VSnPtS6 (space group Cm) was studied in rVV10, where its electronic DOS in a window of about ±0.4 eV centered on the Fermi energy equals 0.425 states/eV per atom, its spin polarisation of the electronic states near the Fermi level equals 70.02 % and its highest spin moment of any atom equals 1.103 μB. The Y(Hf) defect (6-fold site) in Hf3Ni4Si4 (space group Immm) (1 out of 9) was studied in DFT (PBEsol), where its electronic DOS in a window of about ±0.4 eV centered on the Fermi energy equals 0.408 states/eV per atom. Within HSE12s, FePd8Cu2 (space group C2/m) (remark: doubtful: the cells may be in different spin or electronic states, so their differences needn't come from the stated change) is found to have an electronic DOS in a window of about ±0.4 eV centered on the Fermi energy of 0.354 states/eV per atom, a spin polarisation of the electronic states near the Fermi level of -49.41 % and a highest spin moment of any atom of 4.066 μB. Within r2SCAN meta-GGA, the (100) face of BaCoRhGe2 (space group I-4m2) (4.1 Å thin film) is found to have a mean nearest-neighbor separation of 2.501 Å, an extent of the slab's atomic coordinates along the surface normal of 3.114 Å and a shortest interatomic distance of 2.251 Å. The neutral V(H) defect in kapellasite (H6Cu3ZnO6Cl2) (36 atoms/cell) was studied in vdW-DF2, where its computed largest energy gap near the Fermi level equals 1.425 eV and its computed E_gap (HOMO-LUMO) equals 0.000 eV. Ag substituting for Sn (10-fold site) in Pt2Sn3 (space group P63/mmc) (16.7% Ag) was studied in HISS, where its electronic DOS in a window of about ±0.4 eV centered on the Fermi energy equals 0.256 states/eV per atom. Cu8SnGe (space group P422) was studied in HSE06 hybrid DFT, where its ΔH_f equals 0.1 eV atom⁻¹. The neutral V(In) defect (site 1 of 7) in In7NAs6 (space group R3m) (42 atoms/cell) was studied in r2SCAN meta-GGA (remark: doubtful), where its total magnetization of the cell equals 1.035 μB. Within PET-OMat-S (machine-learned potential), Mn2Fe2PdPt5Ni6 (space group Fmm2) is found to have a bulk elastic modulus of 178 GPa. Within r2SCAN+D3(BJ)-ATM, a 2D form of InGa2TeSe2 (space group Cm) (1 ML) is found to have a cleavage energy E_cl of 0.2 J/m^2. InAlGa2As2Sb2 (space group Cm) was studied in r2SCAN meta-GGA, where its directional harmonic mean hole mass ⟨1/m_h*⟩⁻¹ equals 0.137 m0, its G_Hill equals 34.00 GPa, its aggregate Young's modulus Y (VRH) equals 85.46 GPa, its excess enthalpy over a mechanical mixture of Cm InAl3As2Sb2 and Cm InGa3As2Sb2 equals -8.121 meV atom⁻¹, its Poisson's ratio ν_H in the Hill approximation equals 0.257 and its hardness (Vickers, empirical estimate) equals 5.134 GPa. Within PET-OMat-S (machine-learned potential), the Br(Se) defect (next to 2 Cu and 2 Ge) in orthorhombic copper germanium selenide (1 out of 15) is found to have a substitution energy E_sub of 0.4 eV. Within HSE06 hybrid DFT, a neutral Te vacancy (site 1 of 2) in Mo2SSeTe2 (space group Pm) (36-atom cell) is found to have a computed largest energy gap near the Fermi level of 0.888 eV and a computed E_gap (HOMO-LUMO) of 0.888 eV. Within DFT (PBEsol), the Sb(Sn) defect (11-fold site) in LaRhSn5 (space group P4/mmm) (1 out of 20) is found to have a substitution energy E_sub of 0.3 eV. The (100) face of Pb4SnS5 (space group I4/m) (18.6 Å thin film) was studied in HSE06 hybrid DFT (remark: doubtful: the cells may differ in a second way, such as a distortion that only some of them made, so their differences needn't come from the stated change), where its computed band gap E_g equals 1.4 eV. When bulk Pb0.8Sn0.2S (alloy, Pnma) is measured, the band gap is 1.22 eV (295 K, diffuse reflectance). The (100) face of Hf4VN4 (space group I4/m) (13.8 Å thin film) was studied in PET-OMat-S (machine-learned potential), where its surface energy γ equals 1.6 J/m^2. Within HSE06+D3(BJ), the Ta(Hf) defect (next to 6 Te) in Hf2ZrSeTe5 (space group P3m1) (1 out of 8) is found to have an electronic DOS in a window of about ±0.4 eV centered on the Fermi energy of 0.201 states/eV per atom. The (100) face of Ba3Sn2 (space group P43212) (13.1 Å thin film) was studied in r2SCAN meta-GGA, where its mean nearest-neighbor separation equals 3.308 Å, its extent of the slab's atomic coordinates along the surface normal equals 12.34 Å and its shortest interatomic distance equals 2.961 Å. CoNiAu2Sn8 (space group I4/mmm) was studied in MACE-MPA-0 (machine-learned potential), where its volume per atom equals 23 Å^3/atom. The neutral V(Pt) defect in PtPd4Cu3 (space group Pmma) (32 atoms per supercell, pure elements as reference) was studied in r2SCAN meta-GGA, where its formation energy equals 1.4 eV. Within HSE06 hybrid DFT, the (10-10) face of Mn2Co3Ge (space group P-3m1) (10.4 Å thin film) is found to have a computed band gap E_g of 0.0 eV. Within SOGGA, Cu3BiSe4 (space group Pmn21) is found to have an electronic DOS in a window of about ±0.4 eV centered on the Fermi energy of 0.628 states/eV per atom. A 2D form of HfZrS3Se (space group C2/m) (layer count 5) was studied in r2SCAN+rVV10, where its VBM depth below vacuum equals 6.4 eV. Within DFT-LDA, the (100) face of AgBiSTe (space group P4/nmm) (4.7 Å thin film) is found to have a VBM depth below vacuum of 5.2 eV.